DFT results

With r2SCAN meta-GGA, we obtain for ordered Sn0.25Si0.25Ge0.5 in Amm2 a cell length a of 4.110 angstrom, a b lattice parameter of 8.261 angstrom, a length of lattice vector c of 11.71 angstrom, a volumetric mass density of 4.881 g/cm3 and an average nearest-neighbour interatomic distance of 2.473 angstrom. With r2SCAN+D3(BJ), we obtain for stibnite Sb2S3 a cell length a of 11.44 angstrom, a b lattice parameter of 3.835 angstrom, a length of lattice vector c of 11.15 angstrom, a volumetric mass density of 4.612 g/cm3, an average nearest-neighbour interatomic distance of 2.507 angstrom and a shortest center-to-vertex distance in the S coordination polyhedron of 2.468 angstrom. Measurements on it find a = 11.292, b = 3.828, c = 11.205 Å (128 K, diffraction, on the paper's own axes) and a density of 4.64 g/cm³ (orthorhombic). Calculations on ordered Mg0.2Cd0.4Hg0.4S in R3m (at 8 GPa) with r2SCAN meta-GGA yield a cell length a of 4.005 angstrom, a length of lattice vector c of 48.85 angstrom, a volumetric mass density of 5.952 g/cm3, an average nearest-neighbour interatomic distance of 2.435 angstrom, a shortest center-to-vertex distance in the Mg coordination polyhedron of 2.358 angstrom and a largest Mg–ligand distance in the first coordination shell of 2.388 angstrom. With r2SCAN+D3(BJ), we obtain for C10H4N2S2 in P-1 (at 4 GPa) a cell length a of 3.457 angstrom, a b lattice parameter of 7.155 angstrom, a length of lattice vector c of 7.667 angstrom, a volumetric mass density of 1.918 g/cm3, an average nearest-neighbour interatomic distance of 1.234 angstrom and a shortest center-to-vertex distance in the H coordination polyhedron of 1.077 angstrom. Calculations on FePd3 in I4/mmm with DFT (PBEsol) yield a cell length a of 3.831 angstrom, a length of lattice vector c of 7.614 angstrom, a volumetric mass density of 11.15 g/cm3 and an average nearest-neighbour interatomic distance of 2.701 angstrom. Calculations on C10H10O4Te2 in P-1 (at 0.5 GPa) with HSE06+D3 yield a cell length a of 5.555 angstrom, a b lattice parameter of 6.696 angstrom, a length of lattice vector c of 8.340 angstrom, a volumetric mass density of 2.587 g/cm3, an average nearest-neighbour interatomic distance of 1.198 angstrom and a shortest center-to-vertex distance in the Te coordination polyhedron of 2.099 angstrom. Calculations on ordered ZrSe1.2Te0.8 in P-3m1 with r2SCAN+rVV10 yield a cell length a of 3.858 angstrom, a length of lattice vector c of 32.23 angstrom, a volumetric mass density of 5.757 g/cm3, an average nearest-neighbour interatomic distance of 2.762 angstrom, a shortest center-to-vertex distance in the Se coordination polyhedron of 2.677 angstrom and a largest Se–ligand distance in the first coordination shell of 2.709 angstrom. Calculations on Nb3WS6 in R3 with DFT (PBEsol) yield a cell length a of 5.691 angstrom, a length of lattice vector c of 18.41 angstrom, a volumetric mass density of 6.319 g/cm3 and an average nearest-neighbour interatomic distance of 2.422 angstrom. Calculations on Al8C2S7O in Cm with HSE06 hybrid DFT yield a cell length a of 9.970 angstrom, a b lattice parameter of 6.671 angstrom, a length of lattice vector c of 10.08 angstrom, a volumetric mass density of 2.385 g/cm3, an average nearest-neighbour interatomic distance of 2.056 angstrom and an interaxial angle β in the conventional cell of 94.43 degrees. Calculations on C12H12N2Te2 in P-1 (at 8 GPa) with r2SCAN+D3(BJ) yield a cell length a of 6.292 angstrom, a b lattice parameter of 6.595 angstrom, a length of lattice vector c of 7.145 angstrom, a volumetric mass density of 3.043 g/cm3, an average nearest-neighbour interatomic distance of 1.209 angstrom and a shortest center-to-vertex distance in the N coordination polyhedron of 1.330 angstrom. With r2SCAN meta-GGA, we obtain for AgIn in P6/mmm a cell length a of 5.772 angstrom, a length of lattice vector c of 4.759 angstrom, a volumetric mass density of 8.079 g/cm3 and an average nearest-neighbour interatomic distance of 2.892 angstrom. With HSE06+D3, we obtain for C8H4N2 in P21/c (at 1.5 GPa) a cell length a of 3.717 angstrom, a b lattice parameter of 6.965 angstrom, a length of lattice vector c of 11.36 angstrom, a volumetric mass density of 1.473 g/cm3, an average nearest-neighbour interatomic distance of 1.146 angstrom and a shortest center-to-vertex distance in the H coordination polyhedron of 1.079 angstrom. In experiments on C8H4N2 (P21/c), a = 3.868, b = 7.08, c = 12.127 Å (single crystal, 293 K, single-crystal diffraction, on the paper's own axes). With rVV10, we obtain for C46H44N6O2 in P-1 a cell length a of 10.09 angstrom, a b lattice parameter of 10.15 angstrom, a length of lattice vector c of 10.39 angstrom, a volumetric mass density of 1.325 g/cm3 and an average nearest-neighbour interatomic distance of 1.145 angstrom. When it is measured, a = 10.136, b = 10.2, c = 10.494 Å (single crystal, 100 K, single-crystal X-ray diffraction, on the paper's own axes). With r2SCAN+D3(BJ), we obtain for C9H7As3 in P-1 (at 1 GPa) a cell length a of 3.938 angstrom, a b lattice parameter of 9.419 angstrom, a length of lattice vector c of 13.18 angstrom, a volumetric mass density of 2.391 g/cm3, an average nearest-neighbour interatomic distance of 1.254 angstrom and a shortest center-to-vertex distance in the H coordination polyhedron of 1.080 angstrom. With r2SCAN meta-GGA, we obtain for Al4NAs3 in Amm2 (at 8 GPa) a cell length a of 3.669 angstrom, a b lattice parameter of 7.439 angstrom, a length of lattice vector c of 10.39 angstrom, a volumetric mass density of 4.063 g/cm3, an average nearest-neighbour interatomic distance of 2.141 angstrom and a shortest center-to-vertex distance in the Al coordination polyhedron of 1.934 angstrom. With r2SCAN meta-GGA, we obtain for TiAlO3 in Pnma (+1.5% uniaxial strain along [010]) a cell length a of 5.167 angstrom, a b lattice parameter of 7.207 angstrom, a length of lattice vector c of 4.840 angstrom, a volumetric mass density of 4.527 g/cm3, an average nearest-neighbour interatomic distance of 1.916 angstrom and a shortest center-to-vertex distance in the Ti coordination polyhedron of 2.038 angstrom. Calculations on Ti4TaC5 in I4/m (at 5 GPa) with r2SCAN meta-GGA yield a cell length a of 6.849 angstrom, a length of lattice vector c of 4.335 angstrom, a volumetric mass density of 7.063 g/cm3, an average nearest-neighbour interatomic distance of 2.150 angstrom, a shortest center-to-vertex distance in the Ti coordination polyhedron of 2.146 angstrom and a largest Ti–ligand distance in the first coordination shell of 2.177 angstrom. With r2SCAN meta-GGA, we obtain for BeAg2SnSe4 in I-4 a cell length a of 5.989 angstrom, a length of lattice vector c of 10.93 angstrom, a volumetric mass density of 5.585 g/cm3 and an average nearest-neighbour interatomic distance of 2.388 angstrom. Calculations on delta-TaN in Fm-3m (at 2.5 GPa) with r2SCAN meta-GGA yield a cell length a of 4.386 angstrom, a volumetric mass density of 15.35 g/cm3, an average nearest-neighbour interatomic distance of 2.193 angstrom, a shortest center-to-vertex distance in the N coordination polyhedron of 2.193 angstrom, a largest N–ligand distance in the first coordination shell of 2.193 angstrom and a (V − V_0)/V_0 of -0.699 %. When TaN (δ, NaCl type, Fm-3m) at ambient pressure is measured, a = 4.336 Å (298 K). When TaN (δ, fcc, Fm-3m) at ambient pressure is measured, the density is 15.6 g/cm³. With r2SCAN meta-GGA, we obtain for BaCu2SnGe in I4mm (+2.4% biaxial strain in the (001) plane) a cell length a of 4.608 angstrom, a length of lattice vector c of 10.59 angstrom, a volumetric mass density of 6.729 g/cm3, an average nearest-neighbour interatomic distance of 2.746 angstrom, a shortest center-to-vertex distance in the Ba coordination polyhedron of 3.420 angstrom and a largest Ba–ligand distance in the first coordination shell of 3.863 angstrom. With r2SCAN meta-GGA, we obtain for NiZn2O4 in Imma a cell length a of 5.760 angstrom, a b lattice parameter of 5.796 angstrom, a length of lattice vector c of 8.518 angstrom, a volumetric mass density of 5.920 g/cm3, an average nearest-neighbour interatomic distance of 1.911 angstrom and a shortest center-to-vertex distance in the Ni coordination polyhedron of 1.870 angstrom. With r2SCAN meta-GGA, we obtain for TiVMo2N2 in Amm2 a cell length a of 2.926 angstrom, a b lattice parameter of 7.202 angstrom, a length of lattice vector c of 6.717 angstrom, a volumetric mass density of 7.479 g/cm3 and an average nearest-neighbour interatomic distance of 1.979 angstrom. Calculations on NiGe2 in C2/m with r2SCAN meta-GGA yield a cell length a of 8.303 angstrom, a b lattice parameter of 3.660 angstrom, a length of lattice vector c of 6.963 angstrom, a volumetric mass density of 7.531 g/cm3, an average nearest-neighbour interatomic distance of 2.427 angstrom and an interaxial angle β in the conventional cell of 121.8 degrees. Calculations on MoSe2 in C2/m (at 2 GPa) with r2SCAN+rVV10 yield a cell length a of 13.44 angstrom, a b lattice parameter of 3.286 angstrom, a length of lattice vector c of 5.921 angstrom, a volumetric mass density of 7.010 g/cm3, an average nearest-neighbour interatomic distance of 2.528 angstrom and a shortest center-to-vertex distance in the Se coordination polyhedron of 2.496 angstrom. In the lab, MoSe2 (2H, P63/mmc) at ambient pressure shows a density of 6.9 g/cm³. With r2SCAN+D3(BJ), we obtain for Al3Se2S in P3m1 (at 3 GPa) a cell length a of 3.624 angstrom, a length of lattice vector c of 23.22 angstrom, a volumetric mass density of 3.408 g/cm3, an average nearest-neighbour interatomic distance of 2.372 angstrom and an average of the 4 shortest interatomic distances from the Al site of 2.415 angstrom. With r2SCAN meta-GGA, we obtain for La2YAlO6 in R-3 a cell length a of 5.755 angstrom, a length of lattice vector c of 13.64 angstrom, a volumetric mass density of 6.236 g/cm3 and an average nearest-neighbour interatomic distance of 2.050 angstrom. Calculations on La2Pt2Pd4B in I4/mmm with r2SCAN meta-GGA yield a cell length a of 6.069 angstrom, a length of lattice vector c of 8.579 angstrom, a volumetric mass density of 11.61 g/cm3, an average nearest-neighbour interatomic distance of 2.376 angstrom, a shortest center-to-vertex distance in the La coordination polyhedron of 3.035 angstrom and a largest La–ligand distance in the first coordination shell of 3.035 angstrom. Calculations on MnGaGe in P4/nmm (-1% biaxial strain in the (001) plane) with DFT (PBEsol) yield a cell length a of 3.853 angstrom, a length of lattice vector c of 5.795 angstrom, a volumetric mass density of 7.616 g/cm3, an average nearest-neighbour interatomic distance of 2.495 angstrom, a shortest center-to-vertex distance in the Mn coordination polyhedron of 2.503 angstrom and a largest Mn–ligand distance in the first coordination shell of 2.724 angstrom. Experimentally, unstrained MnGaGe (P4/nmm) has a = 3.966, c = 5.885 Å. Calculations on Fe2TeSeS2 in Pm with r2SCAN meta-GGA yield a cell length a of 4.832 angstrom, a b lattice parameter of 3.563 angstrom, a length of lattice vector c of 5.737 angstrom, a volumetric mass density of 6.451 g/cm3, an average nearest-neighbour interatomic distance of 2.312 angstrom and an interaxial angle β in the conventional cell of 94.79 degrees. With r2SCAN meta-GGA, we obtain for ordered Mg0.125Cd0.5Zn0.375S in P3m1 (+0.8% uniaxial strain along [0001]) a cell length a of 3.987 angstrom, a length of lattice vector c of 26.61 angstrom, a volumetric mass density of 4.202 g/cm3, an average nearest-neighbour interatomic distance of 2.422 angstrom, a shortest center-to-vertex distance in the Mg coordination polyhedron of 2.438 angstrom and a largest Mg–ligand distance in the first coordination shell of 2.451 angstrom. Calculations on Fe12GaGe3 in Imm2 (spins ferromagnetic) with DFT (PBEsol) yield a cell length a of 5.068 angstrom, a b lattice parameter of 8.264 angstrom, a length of lattice vector c of 8.776 angstrom, a volumetric mass density of 8.653 g/cm3 and an average nearest-neighbour interatomic distance of 2.475 angstrom. Calculations on Ca3Mg in Cmcm (-0.75% uniaxial strain along [001]) with r2SCAN meta-GGA yield a cell length a of 4.041 angstrom, a b lattice parameter of 14.35 angstrom, a length of lattice vector c of 10.54 angstrom, a volumetric mass density of 1.571 g/cm3, an average nearest-neighbour interatomic distance of 3.431 angstrom and a shortest center-to-vertex distance in the Ca coordination polyhedron of 3.423 angstrom.